Calculated properties

[r²SCAN] Zr3Sn (Pmmn): volume per atom = 22.4 Å³ per atom [experiment: Zr3Sn (Pm-3n): volume 22.31 Å³/atom (diffraction)]